DFT (PBEsol) gives tetragonal RbKAu4P2 (space group I-4, No. 82) (remark: without LO-TO splitting) a maximum zone-center phonon frequency (no LO-TO splitting) of 467 cm^-1.
MACE-MPA-0 (machine-learned potential) gives monoclinic MgCdHgZnSe4 (space group Pm, No. 6) (remark: without LO-TO splitting) a maximum zone-center phonon frequency (no LO-TO splitting) of 260 cm^-1.
DFT (PBEsol) gives Ti2NbPd (space group Fm-3m) (remark: without LO-TO splitting) a maximum zone-center phonon frequency (no LO-TO splitting) of 237 cm^-1.
PET-OMat-S (machine-learned potential) gives Sc2InAl2N5 (space group C2/m) (remark: without LO-TO splitting) a maximum zone-center phonon frequency (no LO-TO splitting) of 700 cm^-1.
HSE06 hybrid DFT predicts that tetragonal CaIrRuSi2 (space group I-4m2, No. 119) (remark: without LO-TO splitting) has a maximum zone-center phonon frequency (no LO-TO splitting) of 406 cm^-1.
r2SCAN meta-GGA predicts that monoclinic KY2NbO6 (space group C2/m, No. 12) (remark: without LO-TO splitting) has a maximum zone-center phonon frequency (no LO-TO splitting) of 800 cm^-1.
DFT (PBEsol) gives rhombohedral In2Ga2AlN5 (space group R3m, No. 160) (remark: without LO-TO splitting) a maximum zone-center phonon frequency (no LO-TO splitting) of 747 cm^-1.
r2SCAN meta-GGA predicts that hexagonal InGaBP3 (space group P63mc, No. 186) (-3% biaxial strain parallel to (0001)) (remark: without LO-TO splitting) has a maximum zone-center phonon frequency (no LO-TO splitting) of 698 cm^-1.
MACE-MPA-0 (machine-learned potential) predicts that orthorhombic TaRh2Cu (space group Pmmm, No. 47) (remark: without LO-TO splitting) has a maximum zone-center phonon frequency (no LO-TO splitting) of 200 cm^-1.
PET-OMAD-S (machine-learned potential) predicts that K2LaTlI6 (space group R3) (remark: without LO-TO splitting) has a maximum zone-center phonon frequency (no LO-TO splitting) of 112 cm^-1.
DFT (PBEsol) predicts that tetragonal GaAl4As2Bi3 (space group I-4m2, No. 119) (remark: without LO-TO splitting) has a maximum zone-center phonon frequency (no LO-TO splitting) of 331 cm^-1.
r²SCAN+D3(BJ) predicts that Sc2S3 (space group R-3) (at 0.5 GPa) (remark: without LO-TO splitting) has a maximum zone-center phonon frequency (no LO-TO splitting) of 364 cm^-1.
DFT (PBEsol) gives tetragonal BaMg4Ge2Si (space group P4/mmm, No. 123) (remark: without LO-TO splitting) a maximum zone-center phonon frequency (no LO-TO splitting) of 287 cm^-1.
SevenNet-0 (machine-learned potential) predicts that tetragonal Pt6InGe (space group P4/mmm, No. 123) (remark: without LO-TO splitting) has a maximum zone-center phonon frequency (no LO-TO splitting) of 146 cm^-1.
MACE-MPA-0 (machine-learned potential) predicts that orthorhombic PNSe (space group I212121, No. 24) (remark: without LO-TO splitting) has a maximum zone-center phonon frequency (no LO-TO splitting) of 909 cm^-1.
rVV10 predicts that FeGeO3 (space group Pmma) (on the lattice of CuGeO3) (remark: without LO-TO splitting) has a maximum zone-center phonon frequency (no LO-TO splitting) of 689 cm^-1.
HSE06 hybrid DFT gives trigonal RbLiZrF6 (space group P312, No. 149) (remark: without LO-TO splitting) a maximum zone-center phonon frequency (no LO-TO splitting) of 580 cm^-1.
DFT (PBEsol) gives Sn3Pb2Si3 (space group Amm2) (remark: without LO-TO splitting) a maximum zone-center phonon frequency (no LO-TO splitting) of 384 cm^-1.
HSE06 hybrid DFT predicts that BaPtZn (space group P63/mmc) (+2% uniaxial strain along [11-20], other dimensions held) (remark: without LO-TO splitting) has a maximum zone-center phonon frequency (no LO-TO splitting) of 154 cm^-1.
r2SCAN meta-GGA gives gallium monoarsenide (remark: without LO-TO splitting) a maximum zone-center phonon frequency (no LO-TO splitting) of 265 cm^-1. Experimentally, GaAs (F-43m) has a highest zone-centre phonon of 268.2 cm⁻¹ (far-infrared ellipsometry).
PET-MAD-S 1.6 (machine-learned potential) predicts that cubic Ra2LaMoO6 (space group Fm-3m, No. 225) ((001) biaxial strain, ε∥ = -1.5%, ε⊥ = 0) (remark: without LO-TO splitting) has a maximum zone-center phonon frequency (no LO-TO splitting) of 717 cm^-1.
PET-OMAD-S (machine-learned potential) gives cubic MgScZnSn (space group F-43m, No. 216) (remark: without LO-TO splitting) a maximum zone-center phonon frequency (no LO-TO splitting) of 210 cm^-1.
PET-OMAD-S (machine-learned potential) gives orthorhombic CsLiAuBi (space group Ama2, No. 40) (remark: without LO-TO splitting) a maximum zone-center phonon frequency (no LO-TO splitting) of 313 cm^-1.
DFT (PBEsol) predicts that trigonal Ga4P2AsSb (space group P3m1, No. 156) (-2% strain applied along the [1-100] axis) (remark: without LO-TO splitting) has a maximum zone-center phonon frequency (no LO-TO splitting) of 362 cm^-1.